Task: estimate the MACE-MPA-0 (machine-learned potential) result for Pt2Li3 (I4/mmm) (remark: doubtful: it relaxed to a cell whose proportions differ from the given one's by over 8%).
Answer: heat of formation -0.50 eV/atom

Task: estimate the PET-OMat-S (machine-learned potential) result for ZnPb4S4Se (P1).
Answer: shear modulus (VRH average) 18.78 GPa, Hill Young's modulus E_H 46.76 GPa, Poisson's ratio ν_H in the Hill approximation 0.245, v_L (polycrystal) 2.855 km s⁻¹, polycrystalline shear wave velocity 1.659 km s⁻¹ and Θ_D (elastic) 183.1 K

Task: estimate the r2SCAN result for WSi (P2_13) (under uniaxial strain of +4.5% in the [111] direction).
Answer: cell parameter a 4.903 Å, mass density 11.97 g/cc, mean nearest-neighbour (NN) spacing 2.451 Å, minimum first-shell distance around Si 2.429 Å, longest center-to-vertex distance in the Si coordination polyhedron 3.129 Å and mean transverse strain ε_trans -1.073 %

Q: What does PBEsol give for Nb2Ta3Mo4 (P-3m1) (remark: without LO-TO splitting)?
A: The maximum zone-center phonon frequency (no LO-TO splitting) is 242 cm-1.

Experimentally, SrSnO3 (Pnma) has a volume of 13.13 Å³/atom (diffraction).
Q: What does HSE06 give for orthorhombic SrSnO3 (Pnma)?
A: The volume is 13.2 Å3/atom.

Q: What does MACE-MPA-0 (machine-learned potential) give for CaAuLi3 (I4mm)?
A: The bulk modulus is 21 GPa.

Task: estimate the MACE-MPA-0 (machine-learned potential) result for HfAlCN (P3m1).
Answer: heat of formation -0.55 eV/atom

Q: What does CHGNet 0.3.0 (machine-learned potential) give for CdAg3 (P6_3/mmc) (+0.75% equibiaxial strain in (0001))?
A: The volume is 18.8 Å3/atom.

As measured, unstrained VPt3 (I4/mmm) has a saturation moment per atom of 0.025 μB (4.2 K, high-field magnetization to 150 kOe).
Q: What does PBEsol give for TiAl3-type VPt3 (-3% [001] uniaxial strain, lateral dimensions fixed)?
A: The net magnetic moment μ is 0.05 μB/atom.

Task: estimate the PBEsol result for Rb2UBr6 (Fm-3m).
Answer: largest local spin magnetic moment μ_spin 1.924 μ_B

Task: estimate the r²SCAN+D3(BJ) result for CaSbO3 (R-3) (at the lattice parameters of CaBiO3).
Answer: median of the energy distribution of optical transitions 5.862 eV

Q: What does r2SCAN give for BeMn3Te4 (P-4m2) (under uniaxial strain of +0.75% in the [110] direction)?
A: The largest local spin magnetic moment μ_spin is 4.363 μ_B, the energy relative to the unstrained structure is 0.136 meV per atom and the uniaxial tensile stress (negative in compression) is 0.203 GPa.

Q: What does WC give for BaCuIn (C2/m)?
A: The calculated band gap E_g is 0.00 eV.

Q: What does r2SCAN give for Ga6AlAsSb6 (R3m) (-1% biaxial strain in the (0001) plane)?
A: The calculated band gap E_g is 0.00 eV.

Task: estimate the r2SCAN result for PtPd4Ag3Au (Imm2) (+2.25% shear strain between [001] and [100]).
Answer: mean nearest-neighbour (NN) spacing 2.779 Å, minimum first-shell distance around Ag 2.781 Å and longest center-to-vertex distance in the Ag coordination polyhedron 2.907 Å

Q: What does PBEsol give for Al2B3N5 (I-4m2)?
A: The bulk modulus is 291 GPa.